Calculated properties

HfNbO4 (space group C2/m) by PBE → calculated density 6.882 g/cc, average nearest-neighbour interatomic distance 2.021 angstrom, length of lattice vector a 10.73 angstrom, b-axis length 4.107 angstrom, c 7.888 angstrom, ∠(a, c) of the conventional cell 111.4 °
Cu2PI (space group R-3m) by TPSS → calculated band gap Eg 0.00 eV
RuIn3 (space group P42/mnm), +3% uniaxial strain along [001], other dimensions held by PBEsol → calculated band gap Eg 0.24 eV
In3AlAs4 (space group P1), Cm-type order, 42% pairs of dissimilar atoms by PET-OMAD-S (machine-learned potential) → volume 26.8 Å³/atom
BiAlS3 (space group R3c), pressurized to 0.5 GPa by PET-OMat-S (machine-learned potential) → volume 21.7 Å³/atom
NaLiTa2O6 (space group R3) by HSE06@PBE → calculated minimum direct band gap 5.235 eV
WTeO6 (space group P4/mbm) by PBE (remark: doubtful) → orientationally averaged effective hole mass (harmonic average) 1.729 m_e
NbO2 (niobium dioxide) (space group I4_1/amd) by LDA → formation energy per atom -2.95 eV atom⁻¹; vs observed: NbO2 (I41/a): formation enthalpy = -796.2 kJ/mol, or -2.751 eV/atom (298 K)
KScCd2F8 (space group Cm) by WC → formation energy per atom -2.81 eV atom⁻¹
Fe2CoMn (space group R-3m) by PBEsol (remark: doubtful) → volume 10.3 Å³/atom
ScTaO4 (scandium tantalate) (space group P-4m2) by HSE06 → calculated minimum direct band gap 4.397 eV
MnTiS2Br2 (space group Pmm2) by LDA → density of electronic states g(E) within roughly 0.2 eV on either side of the Fermi level 0.605 states/eV per atom, spin polarization near the Fermi level 5.49 %, maximum local spin moment 3.804 μ_B
Ag2MnSn (space group Fm-3m) by PBE → density of electronic states g(E) within roughly 0.2 eV on either side of the Fermi level 0.345 states/eV per atom, Fermi velocity averaged over the Fermi surface 6.947 10⁵ m/s, spin polarization near the Fermi level -34.95 %, C11 70.63 GPa, C12 81.80 GPa, C44 39.09 GPa
TiSnS3Te (space group P3m1), (0001) biaxial strain, ε = +0.5% by LDA → elastic strain energy 0.414 meV per atom, average in-plane stress (σxx + σyy)/2 (tensile > 0) 0.733 GPa
TiNbSi4 (space group F222) by PBE → density of electronic states g(E) within roughly 0.2 eV on either side of the Fermi level 0.253 states/eV per atom
SnGe2SiO8 (space group P3m1) by PBEsol → effective mass of electrons 0.40 m_e
NaCuHfSe3 (space group Pnma), +3.6% uniaxial deformation along [001], cell otherwise fixed by PBEsol → calculated band gap Eg 0.35 eV; vs observed: unstrained NaCuHfSe3 (P21/m): band gap = 1.3 eV (powder, diffuse reflectance)
β-silicon nitride by HSE06@PBE → calculated band gap Eg 5.71 eV; vs observed: Si3N4 (amorphous): band gap = 5.0 eV (298 K)
Cd2Cl3Br (space group P-6m2) by PBEsol+D3(BJ) → effective mass of electrons 0.22 m_e
Ga4TeSe2S (space group P3m1) by LDA → effective mass of electrons 0.11 m_e
Hf4TaC5 (space group R-3m), (10-10) biaxial strain, ε = +1% by PET-OMAD-S (machine-learned potential) → volume 12.1 Å³/atom
LaPd2Ge2 (space group I4/mmm) by r2SCAN → density of electronic states g(E) within roughly 0.2 eV on either side of the Fermi level 0.501 states/eV per atom
TaNbV3Mn (space group R3m), -1% biaxial strain in the (0001) plane by PBE → length of lattice vector a 4.992 angstrom, c 12.12 angstrom, calculated density 9.172 g/cc, average nearest-neighbour interatomic distance 2.620 angstrom, minimum first-shell coordination distance d_min of Nb 2.898 angstrom, distance from niobium to the furthest atom in its first coordination sphere 3.051 angstrom
V5Bi3O14 (space group Cm) by PBE+U → formation energy per atom -2.10 eV atom⁻¹
Li3Pb (space group Fm-3m) by PBE+D3 → C44 35.12 GPa, Poisson's ratio (Voigt–Reuss–Hill average) 0.230
Pb2GeSn (space group P3m1) by PET-MAD-S 1.6 (machine-learned potential) → GH 15.87 GPa, polycrystalline Young's modulus (Hill) 42.02 GPa, C11 63.02 GPa, C12 30.95 GPa, C13 25.21 GPa, C33 69.70 GPa
AgCuAl3 (space group Cm), uniaxial strain ∥ [100]: +2.4% by EAM (force field) (remark: doubtful: it relaxed to a cell whose proportions differ from the given one's by over 8%) → elastic strain energy 3.001 meV per atom, uniaxial stress (tension positive) 2.362 GPa
KGdRu2S6 (space group P4/mmm) by PET-OMat-S (machine-learned potential) → lowest ω_opt(Γ) (< 0 if imaginary) -67.03 cm-1
K2AgSbCl6 (space group Fm-3m), pressurized to 4 GPa by PBEsol → calculated minimum direct band gap 2.186 eV
Cu3ZnO4 (space group Pm-3m) by SevenNet-l3i5 (machine-learned potential) (remark: without LO-TO splitting) → ω_max(Γ) 459 cm-1
NaFeO2 (sodium ferrite) (space group C2/m) by BLYP → magnetization M 0.00 μB/atom; vs observed: NaFeO2 (R-3m): saturation moment per atom = 1.25 μB (in a saturating field, pulsed-field magnetization to 25 T)
PbCl2 (lead chloride) (space group P4_2/mnm) by PBE0@PBE → calculated band gap Eg 4.57 eV; vs observed: PbCl2 (orthorhombic, Pnma): band gap = 4.86 eV (5 K, from n=1 and n=2 excitons, assumed hydrogenic, exciton series)